When ordered Mg0.5Zn0.5Se (space group R-3m) is calculated with vdW-DF-cx, the incompressibility is 72 GPa.

When ZnSnN2 (space group P-6m2) (under uniaxial strain of +2% in the [1-100] direction) is calculated with DFT (PBEsol), the a is 3.676 angstrom, the lattice constant c is 4.468 angstrom, the ρ is 6.840 g/cm3, the average distance from each atom to its closest neighbor is 2.104 angstrom, the minimum first-shell coordination distance d_min of Zn is 2.105 angstrom and the longest Zn–neighbour distance in the first coordination sphere is 2.234 angstrom.

When tetragonal WSi2 (space group I4/mmm) is calculated with DFT (PBE), the ρ is 9.713 g/cm3, the average distance from each atom to its closest neighbor is 2.612 angstrom, the a is 3.230 angstrom, the lattice constant c is 7.868 angstrom and the ⟨dNN⟩ (W site, 10-fold coordination) is 2.629 angstrom. In the lab, it shows a density of 9.75 g/cm³ (MoSi2 type (C11b), X-ray density) and a = 3.211 Å (tetragonal).

We ran PET-OMAD-S (machine-learned potential) on ordered Sn0.25Ge0.375Si0.375 (space group P3m1) and found that its arithmetic mean of the Voigt and Reuss shear moduli is 31.97 GPa, its E_Hill is 81.85 GPa, its elastic stiffness constant C11 is 105.5 GPa, its elastic stiffness constant C12 is 41.59 GPa, its elastic stiffness constant C13 is 34.92 GPa and its elastic stiffness constant C33 is 125.7 GPa.

When CdNiO2 (space group P3m1) (with the lattice vectors of CdZnO2) is calculated with DFT (PBE), the net spin moment is 0.51 μB per atom.

When Pd is calculated with AM05, the DOS within ~0.2 eV of EF is 2.112 states/eV per atom, the mean Fermi speed is 2.974 10⁵ m/s, the ħω_p (directional average) is 7.455 eV and the direction-averaged ρλ is 4.130 10⁻¹⁶ Ω m². Experiment gives it a plasma energy of 5.5 eV.

When perite PbBiO2Cl is calculated with DFT (PBE), the computed band-gap energy is 2.00 eV. In the lab, it shows an optical gap of 2.45 eV (at an unstated temperature, by diffuse reflectance, on a powder).

When Pb3Sn2O7 (space group I4/mmm) is calculated with DFT (PBEsol), the heat of formation is -1.38 eV/atom.

We ran MACE-MPA-0 (machine-learned potential) on trigonal Te (space group P3_121) (remark: doubtful: it relaxed to a cell whose proportions differ from the given one's by over 8%) and found that its arithmetic mean of the Voigt and Reuss shear moduli is 10.02 GPa, its E_Hill is 27.84 GPa, its elastic stiffness constant C11 is 73.74 GPa, its elastic stiffness constant C12 is 25.80 GPa, its elastic stiffness constant C44 is 5.08 GPa and its Voigt-Reuss-Hill Poisson ratio ν_VRH is 0.389. Experiment gives it a shear modulus of 16 GPa (trigonal), a Young's modulus of 41 GPa, a C11 of 32.8 GPa (trigonal, adiabatic), a C12 of 9 GPa (single crystal, 293 K, ultrasonic), a C44 of 31.4 GPa (trigonal, adiabatic) and a Poisson's ratio of 0.33 (hexagonal).

When a 2D sheet of ZrSe3 (in-plane εxx = εyy = +1.6%) is calculated with DFT (PBEsol), the average distance from each atom to its closest neighbor is 2.551 angstrom, the height difference Δz between the highest and lowest atoms is 6.081 angstrom, the minimum first-shell coordination distance d_min of Zr is 2.732 angstrom and the longest Zr–neighbour distance in the first coordination sphere is 2.875 angstrom.

When WGe (space group P-6m2) is calculated with PET-OMat-S (machine-learned potential), the arithmetic mean of the Voigt and Reuss shear moduli is 78.19 GPa, the E_Hill is 208.3 GPa, the elastic stiffness constant C11 is 245.3 GPa, the elastic stiffness constant C12 is 162.1 GPa, the elastic stiffness constant C13 is 186.6 GPa and the elastic stiffness constant C33 is 335.4 GPa.

When HfO2 (space group P42/nmc) is calculated with DFT (PBEsol) (remark: doubtful), the arithmetic mean of the Voigt and Reuss shear moduli is 77.92 GPa, the E_Hill is 207.7 GPa and the Voigt-Reuss-Hill Poisson ratio ν_VRH is 0.333. Experiment gives HfO2 (P21/c) a shear modulus of 109.2 GPa (powder, sonic resonance at room temperature). Experiment gives HfO2 (monoclinic, P21/c) a Young's modulus of 246 GPa (ceramic, 298 K). Experiment gives HfO2 (phase not stated) a Poisson's ratio of 0.25 (bulk value).